| formula | space group | system | theory | remark | result | expt. |
|---|---|---|---|---|---|---|
| rhombohedral Ba2SrH3O3Br3 | R3, rhombohedral | - | DFT (r2SCAN) | - | static εr 8.8 | - |
| rhombohedral CsRbSn2O3 | R-3m, rhombohedral | ε_biax = -0.8% in the (10-10) plane | HISS | - | theoretical minimum direct band gap 1.948 eV; strain energy per atom 0.603 meV per atom; mean in-plane stress σ∥ (positive = tensile) -0.495 GPa | - |
| orthorhombic Ba2PtAu | Amm2, orthorhombic | - | r²SCAN+SOC | - | volume 31.4 A^3/atom | - |
| rhombohedral AuInSe2 | R3m, rhombohedral | using the TlInSe2 cell parameters | DFT-PBEsol | - | density of states N(E) averaged over approximately EF ± 0.2 eV 0.334 states/eV per atom; average Fermi velocity 4.946 10⁵ m/s | - |
| rock salt YN | - | - | hybrid DFT (HSE06) | - | theoretical bandgap energy 1.08 eV | band gap 1.5 eV |
| tetragonal AgInGeSe4 | I-4, tetragonal | +1.5% uniaxial strain parallel to [001] | r²SCAN-L | - | volume 27.0 A^3/atom | - |
| tetragonal ZrPd2Zn | I4/mmm, tetragonal | - | r²SCAN+SOC | - | density of states N(E) averaged over approximately EF ± 0.2 eV 0.669 states/eV per atom; average Fermi velocity 1.735 10⁵ m/s | - |
| tetragonal Sc2PdZn | P4/mmm, tetragonal | - | PET-OMat-S (machine-learned potential) | - | volume 18.5 A^3/atom | - |
| CrCo5 | P4/mmm | - | MACE-MPA-0 (machine-learned potential) | without LO-TO splitting | maximum zone-center phonon frequency (no LO-TO splitting) 226 cm⁻¹ | - |
| tetragonal CuAgCdSnS4 | I-4, tetragonal | - | MACE-MPA-0 (machine-learned potential) | - | bulk modulus K 54 GPa | - |
| tetragonal TaNbPd | P4/nmm, tetragonal | - | DFT (r2SCAN) | - | ρλ along the c-axis 17.99 10⁻¹⁶ Ω m² | - |
| rhombohedral ordered Cd0.2Zn0.8S0.6Se0.4 | R3m, rhombohedral | - | hybrid DFT (HSE06) | - | theoretical minimum direct band gap 1.834 eV | - |
| wurtzite ZnS | P6_3mc, hexagonal | +2% (10-10) biaxial strain, out-of-plane dimension fixed | Stillinger-Weber (force field) | - | strain energy per atom 7.593 meV per atom; mean in-plane stress σ∥ (positive = tensile) 2.928 GPa | - |
| trigonal Pd2Ga3 | P-3m1, trigonal | - | r²SCAN-L | - | volume 16.6 A^3/atom | - |
| trigonal MgCd2S2Te | P3m1, trigonal | - | DFT (r2SCAN) | - | E_f -0.93 eV/atom | - |
| trigonal CV2 | P-3m1, trigonal | +3% uniaxial strain parallel to [0001] | hybrid DFT (HSE06) | - | volume 10.7 A^3/atom | unstrained CV2 (Pbcn): volume 10.99 Å³/atom (diffraction) |
| rhombohedral MgLu2HfO6 | R-3, rhombohedral | - | DFT (r2SCAN) | without LO-TO splitting | maximum zone-center phonon frequency (no LO-TO splitting) 693 cm⁻¹ | - |
| rhombohedral Li4BaAs2 | R-3m, rhombohedral | - | DFT-PBEsol | - | volume 20.1 A^3/atom | - |
| Zr3N4 | Fd-3m | - | DFT (r2SCAN) | without LO-TO splitting | maximum zone-center phonon frequency (no LO-TO splitting) 785 cm⁻¹ | - |
| tetragonal MnCo2Pd | P4mm, tetragonal | at 6 gigapascals | PET-OMat-S (machine-learned potential) | - | volume 12.4 A^3/atom | - |
| tetragonal Hf2CuGe | P4/mmm, tetragonal | - | HSEsol | - | density of states N(E) averaged over approximately EF ± 0.2 eV 0.571 states/eV per atom; average Fermi velocity 3.851 10⁵ m/s | - |
| rhombohedral CdPbTe2 | R-3m, rhombohedral | - | DFT (r2SCAN) | - | bulk modulus K 48 GPa | - |
| trigonal Cu2Ga2Sn | P-3m1, trigonal | - | DFT (r2SCAN) | - | ρλ along the c-axis 7.343 10⁻¹⁶ Ω m² | - |
| monoclinic Mn2FeCo3Si6 | C2/m, monoclinic | - | hybrid DFT (HSE06) | - | density of states N(E) averaged over approximately EF ± 0.4 eV 0.156 states/eV per atom; highest Gamma-point phonon wavenumber of the calculated cell 425.3 cm⁻¹ | - |
| rhombohedral Mg2Pb2SnS5 | R3m, rhombohedral | - | r²SCAN+rVV10+SOC | - | E_f -0.98 eV/atom | - |
| rhombohedral BaPbF6 | R-3m, rhombohedral | - | DD-r²SCANH | - | theoretical bandgap energy 7.95 eV | - |
| trigonal Sn3Se4Te2 | P3m1, trigonal | at 1 gigapascals | DFT (LDA) | doubtful: it relaxed to a cell whose proportions differ from the given one's by over 8% | density of states N(E) averaged over approximately EF ± 0.2 eV 0.399 states/eV per atom | - |
| trigonal Al2WO6 | P-31m, trigonal | at 5 gigapascals | DFT-PBEsol | without LO-TO splitting | maximum zone-center phonon frequency (no LO-TO splitting) 881 cm⁻¹ | - |
| In4B2N4AsP | Cm | - | BLYP+D3(BJ) | - | theoretical bandgap energy 0.00 eV | - |
| monoclinic MoAg | P2_1/m, monoclinic | - | DFT (r2SCAN) | - | lattice constant a 2.738 Å; unit-cell parameter b 4.079 Å; length of lattice vector c 5.919 Å; D_calc 10.28 g cm⁻³; nearest-neighbor distance averaged over all atoms 2.644 Å; β angle of the conventional unit cell 94.84 degrees | - |
| orthorhombic Ba2GaSi | Amm2, orthorhombic | - | SevenNet-0 (machine-learned potential) | - | polycrystalline shear modulus in the Voigt-Reuss-Hill approximation 10.18 GPa; Young's modulus (Voigt–Reuss–Hill average) 26.80 GPa; Poisson's ratio (Voigt–Reuss–Hill average) 0.316; polycrystalline P-wave velocity 2.881 km/s; vt (polycrystal) 1.494 km/s; Debye temperature derived from elastic moduli 153.8 K | - |
| trigonal MgBeZn2Se4 | P3m1, trigonal | - | HSE06+BSE | - | n at 589 nm including e–h interaction 2.616 | - |